First-principles data

With PBEsol, we obtain for SrZrN2 (space group R-3m, no. 166) a volume of 14 Å³/atom.
Experimentally, KYS2 (R-3m) has a volume of 25.54 Å³/atom (293 K, diffraction). Calculations on KYS2 (space group P-3m1, no. 164) with PET-MAD-S 1.6+D3(BJ) (machine-learned potential) yield a volume of 26 Å³/atom.
Calculations on BiAlTe3 (space group P21/m) with LDA yield a volume of 35 Å³/atom.
Calculations on LaRhGa5 (space group P4/mmm, no. 123) with MS1 yield a volume of 19 Å³/atom.
With HSE06, we obtain for K2HgPbO4 (space group P2/m) a volume of 16 Å³/atom.
With vdW-DF3-opt1, we obtain for Y2GaSi2 (space group Immm, no. 71) a volume of 20 Å³/atom.
With PET-MAD-S 1.6 (machine-learned potential), we obtain for CsRbMgCdP2 (space group Pmm2, no. 25) a volume of 28 Å³/atom.
With PET-MAD-S 1.6 (machine-learned potential), we obtain for Cd4Zn4S5Se3 (space group P3m1, no. 156) a volume of 24 Å³/atom.